PBE0+D3(BJ)-ATM run on SnSi4C5 (R3m), under an applied pressure of 9 GPa finished: calculated band gap = 2.52 eV
GGA-PBE run on OsRuAl4 (C2/m), under +2.4% shear between [010] and [100] (remark: doubtful: so small a gap may close between the k-points) finished: calculated band gap = 0.03 eV
LDA+U run on MgGeO2 (P4mm) finished: calculated band gap = 1.42 eV
r²SCAN run on CoPd3Si4 (Pm), under an applied pressure of 8 GPa finished: calculated band gap = 0.00 eV
HSE run on GaSc3O6 (R3) finished: calculated band gap = 6.14 eV
GGA-PBEsol run on MgZnO2 (R3m), +1.6% isotropic strain within the (0001) plane finished: calculated band gap = 1.38 eV [measured: MgZnO2 (alloy, P63mc): band gap = 4.5 eV (film)]
HSE06@PBE run on CsKSnCl6 (P42/mmc) finished: calculated band gap = 3.86 eV
PBE+D3(BJ) run on Ta3Nb3Br16 (Cm), +1% isotropic strain within the (001) plane (remark: doubtful: the gap is so narrow that the bands may be crossed or inverted) finished: calculated band gap = 0.07 eV
GGA-PBEsol run on t-ZrO2, -1.5% isotropic strain within the (110) plane finished: calculated band gap = 3.89 eV [measured: unstrained ZrO2 (tetragonal, P42/nmc): band gap = 5.8 eV]
HSE06@PBE run on InGaO3 (C2/m) finished: calculated band gap = 3.03 eV [measured: band gap = 3.3 eV (β-Ga2O3 type, approximate)]
r²SCAN run on HfSi3O8 (Immm), on the lattice of GeSi3O8 finished: calculated band gap = 4.59 eV
GGA-PBE run on Sc3Ga2N5 (C2/m) finished: calculated band gap = 1.17 eV
r²SCAN run on HfTa2Mo2C5 (C2/m), under +4.5% shear between [100] and [010] finished: calculated band gap = 0.00 eV
HSE06@PBE run on In3GaAl2N6 (P3m1), -1.2% isotropic strain within the (11-20) plane finished: calculated band gap = 1.70 eV
LAK run on In8Te2Se5S, freestanding sheet finished: calculated band gap = 2.26 eV
LAK run on ZnGeN2 (P3m1), +2.25% isotropic strain within the (0001) plane finished: calculated band gap = 0.00 eV [measured: unstrained ZnGeN2 (Pna21): band gap = 3.2 eV]
GGA-PBE run on La2ScHf (Pmm2) finished: calculated band gap = 0.00 eV
HSE06@PBE run on ZrSi3O8 (P3m1) finished: calculated band gap = 6.17 eV
GGA-PBE run on ScInSe3 (I-4m2), -3% isotropic strain within the (001) plane finished: calculated band gap = 0.00 eV
GGA-PBEsol run on WAsBr (P-6m2) finished: calculated band gap = 0.00 eV
GGA-PBEsol run on ScNi6C2Te2 (Pm), +2.4% biaxial strain in the (100) plane, other dimensions held finished: calculated band gap = 0.00 eV
r²SCAN run on LiCa2In (Fm-3m) finished: calculated band gap = 0.00 eV
SCAN run on BaPb2Sn3O9 (P4/mmm) finished: calculated band gap = 1.32 eV
PW91 run on cubic perovskite LaAlO3, -1.5% isotropic strain within the (110) plane finished: calculated band gap = 3.23 eV [measured: unstrained LaAlO3 (amorphous): band gap = 5.6 eV]